Compound	Space group	Case	Functional	Remark	Result	measured
rhombohedral Ga₂AlBN₄	R3m	-	PBEsol	-	formation energy from the elements -0.73 eV atom⁻¹	-
tetragonal CoAl₂	I4/mmm	-	optPBE-vdW	-	density of states N(E) averaged over approximately EF ± 0.2 eV 0.538 states/eV per atom; mean Fermi velocity ⟨vF⟩ 2.980 10⁵ m/s; VRH shear modulus G 60.32 GPa; polycrystalline Young's modulus (Hill) 157.9 GPa; elastic constant C11 163.9 GPa; elastic constant C12 141.7 GPa	-
zinc blende gallium nitride	-	+1.2% (110) biaxial strain	r²SCAN	-	density 6.005 g/cm^3; average nearest-neighbor distance 1.954 Å; shortest bond length from N to its first coordination sphere 1.954 Å; maximum first-shell N–neighbour separation r_max 1.965 Å; strain component in the direction normal to (110) -0.626 %	unstrained GaN (zincblende, F-43m): density = 6.095 g/cm³
ZnWN2	P63/mmc	-	PBEsol	doubtful: the gap is so narrow that the bands may be inverted	mh* (harmonic average over directions) 0.656 m_0	-
monoclinic ordered SiTe₁.₅S₀.₅	Cm	-	PET-OMat-S+D3(BJ) (machine-learned potential)	-	VRH shear modulus G 6.90 GPa; polycrystalline Young's modulus (Hill) 17.82 GPa; highest Gamma-point phonon wavenumber of the calculated cell 501.2 cm-1; VRH Poisson's ratio 0.291	-
orthorhombic Ag₂CuSn	Imm2	-	r²SCAN	-	λ 0.375; electron MFP at room temperature 12.82 nm	-
orthorhombic Mn₂Co₃In	Cmmm	-	PBEsol	without LO-TO splitting	highest phonon wavenumber at q = 0 (without LO–TO splitting) 320 cm-1	-
CaMgSe2	R-3m	-	PBEsol	-	lowest optical phonon frequency at Γ (imaginary shown as negative) 116.4 cm-1; mean clamped-ion dielectric constant 6.240; average lattice thermal conductivity at room temperature 6.470 W/(m·K); lattice contribution to the thermal conductivity normal to the c axis at room temperature 6.088 W/(m·K); phonon thermal conductivity along the c-axis at room temperature 7.234 W/(m·K); isotropic average of the lattice thermal conductivity tensor at room temperature in the absence of isotopic disorder 6.745 W/(m·K)	-
Zn2SeTe	I-42d	-	mBEEF	-	mh* (harmonic average over directions) 0.309 m_0	-
monoclinic LaYBiSe	Cm	-	PBEsol	-	density of states N(E) averaged over approximately EF ± 0.4 eV 0.446 states/eV per atom; highest Gamma-point phonon wavenumber of the calculated cell 172.8 cm-1	-
monoclinic zirconium triselenide	P2₁/m	-1.5% (001) biaxial strain	HSE03+SOC	-	theoretical band gap 0.56 eV	unstrained ZrSe3 (P21/m): band gap = 1.1 eV (single crystal, 295 K, optical absorption)
triclinic vanadium pentoxide	P1̄	under 3 GPa pressure	r²SCAN	doubtful: two programs disagree under PBEsol	unit-cell parameter a 4.123 Å	-
Hf2GePtS8	C2/m	-	PBEsol	-	formation energy from the elements -0.91 eV atom⁻¹	-
trigonal CrTiSi₃C₅	P3m1	+1% (0001) biaxial strain	PBEsol	-	net magnetization 0.20 Bohr magnetons per atom	-
calcite-type cadmium carbonate	-	under 4.5 GPa pressure	PBEsol	-	volume 11.0 Å^3/atom	CdCO3 (R-3c) at ambient pressure: volume = 11.39 Å³/atom (diffraction)
orthorhombic Ga₅N₂As₃	Imm2	-	PBEsol	-	lowest optical phonon frequency at Γ (imaginary shown as negative) 65.78 cm-1	-